We ran HSE06+D3 on TmAgS2 (I41md) and found that its atomic volume is 20 Å^3/atom.
When rock salt CoH is calculated with OFR2, the atomic volume is 6 Å^3/atom.
When LiAg4F5 (I4) is calculated with r2SCAN meta-GGA, the atomic volume is 13 Å^3/atom.
When Rb2SnAs2Se6 (P-3, No. 147) is calculated with r2SCAN+rVV10, the atomic volume is 30 Å^3/atom.
We ran HSE06 hybrid DFT on Sr8Fe8O23 (I4/mmm, No. 139) and found that its atomic volume is 12 Å^3/atom. In experiments on Sr8Fe8O23 (I4/mmm), the volume is 11.79 Å³/atom (diffraction).
When Ca2(O2)F2 (Cmce) is calculated with r2SCAN meta-GGA, the atomic volume is 12 Å^3/atom.
When CaLaAlO4 (I4mm, No. 107) is calculated with HSE06 hybrid DFT, the atomic volume is 12 Å^3/atom.
We ran r2SCAN meta-GGA on Li8La4TiNb7O28 (Cm, No. 8) and found that its atomic volume is 12 Å^3/atom.
We ran r2SCAN meta-GGA on InAl(BO3)2 (R-3, No. 148) and found that its atomic volume is 9 Å^3/atom.
We ran r2SCAN meta-GGA on Zr5NiSb3 (P63/mcm) and found that its atomic volume is 21 Å^3/atom.
When ScTiGe (I4/mmm) (no spin) is calculated with r2SCAN meta-GGA, the atomic volume is 19 Å^3/atom.
When SrBi2Se4 (R-3m, No. 166) is calculated with rev-vdW-DF2, the atomic volume is 30 Å^3/atom.